DFT results

Q: What does hybrid DFT (HSE06) give for α-BaSnP2O8 (-4.5% uniaxial strain parallel to [010])?
A: The calculated direct gap Eg,dir is 5.716 eV.
In experiments on unstrained BaSnP2O8 (C2/m), the optical gap is 3.65 eV (UV absorption edge, UV-Vis absorption).

Q: What does DFT (PBE) give for 2H-copper(I) gallium oxide ((0001) plane strained biaxially by +1%)?
A: The calculated direct gap Eg,dir is 1.391 eV.
As measured, unstrained CuGaO2 (Pna21) has a band gap of 1.47 eV (powder, diffuse reflectance absorption edge).